DFT results

Compound  Space group  System  measured  Method  Remark  Maximum zone-center phonon frequency (no LO-TO splitting) [cm-1]
Mg2GeO4  Fd-3m  +1.2% uniaxial strain along [001]  unstrained Mg2GeO4 (Fd-3m): highest zone-centre phonon 777 cm⁻¹ (powder, Raman)  DFT-PBEsol  without LO-TO splitting  740
LiRh2Ga  Fm-3m  on the lattice of LiRh2Al  -  DFT-PBEsol  without LO-TO splitting  458
tetragonal MoSi  P4/nmm, No. 129  -  -  DFT-r2SCAN  without LO-TO splitting  384
tetragonal Rh₂NiGe  P4/mmm, No. 123  -  -  DFT-PBEsol  without LO-TO splitting  265
tetragonal Ti₃W₂Al  P4/mmm, No. 123  -  -  DFT-PBEsol  without LO-TO splitting  318
CdO  I4/m  -  CdO (rocksalt, Fm-3m): highest zone-centre phonon 262 cm⁻¹ (infrared measurements)  DFT-PBEsol  without LO-TO splitting  540
monoclinic PdTe₅  P2/m, No. 10  shear strain of +1.8% between the [100] and [010] directions  -  PET-OMAD-S (machine-learned potential)  without LO-TO splitting  165
K2TaRuO6  Fm-3m  -  -  DFT-PBEsol  doubtful; without LO-TO splitting  863
orthorhombic PbSnS₂  Amm2, No. 38  -  -  r²SCAN+rVV10  without LO-TO splitting  270
tetragonal ordered In₀.₂₅Ga₀.₅Al₀.₂₅Sb  I4̄, No. 82  +1% uniaxial deformation along [110]  -  DFT-PBEsol  without LO-TO splitting  295
monoclinic PS₂  C2/m, No. 12  -  -  rVV10  without LO-TO splitting  488
rhombohedral lithium zinc arsenide (LiZnAs)  R3̄m, No. 166  -  -  rVV10  without LO-TO splitting  327